DFT results

Q: What does vdW-DF-cx give for ordered Ge₀.₇₅Si₀.₂₅ (P4̄m2) (-3% biaxial strain in the (001) plane) (remark: doubtful: the gap is so narrow that the bands may be crossed or inverted)?
A: The calculated band gap is 0.02 eV.

Task: estimate the GW (G0W0 from PBE) result for zinc blende BP.
Answer: calculated band gap 1.92 eV
In the lab, it shows a band gap of 2.0 eV (300 K).

Task: estimate the AM05 result for ordered W₀.₅Mo₀.₅ (P4/nmm).
Answer: calculated band gap 0.00 eV

Task: estimate the SCAN result for dolomite-type Cd₀.₅Mg₀.₅CO₃ (R3̄).
Answer: calculated band gap 4.36 eV

Q: What does GW (G0W0 from LDA) give for NaCl-type LiH (at 5 GPa)?
A: The calculated band gap is 4.50 eV.

Q: What does HSEsol give for ordered GaP₀.₅Sb₀.₅ (P4̄m2) (on the lattice of In2PSb)?
A: The calculated band gap is 0.00 eV.

Q: What does DFT-LDA give for CaCAs2 (R-3m)?
A: The calculated band gap is 0.46 eV.

Task: estimate the DFT (PBE) result for merenskyite (PdTe₂) (-1.2% biaxial strain in the (0001) plane).
Answer: calculated band gap 0.00 eV
Experiment gives unstrained PdTe2 (C6, P-3m1) a band gap of 0 eV (a metal, no gap).

Task: estimate the DFT (PBE) result for CuAu-type In₀.₅Ga₀.₅As.
Answer: calculated band gap 0.00 eV
In the lab, In0.5Ga0.5As (alloy, F-43m) shows a band gap of 0.75 eV.

Task: estimate the GW (G0W0 from PBE) result for rutile-type SiO₂ (at 16 GPa).
Answer: calculated band gap 8.85 eV
Experimentally, SiO2 (P42/mnm) at ambient pressure has an optical gap of 8.75 eV (single crystal, 290 K, optical absorption threshold).

Task: estimate the PBE0@PBE result for AlBN₂ (R3m) (-0.5% uniaxial strain along [0001]).
Answer: calculated band gap 5.14 eV

Task: estimate the DFT-LDA result for the yttrium telluride YTe (P6̄m2) (on the lattice of ZrTe).
Answer: calculated band gap 0.00 eV
Measurements on unstrained YTe (Fm-3m) find a band gap of 0 eV (a metal, no gap).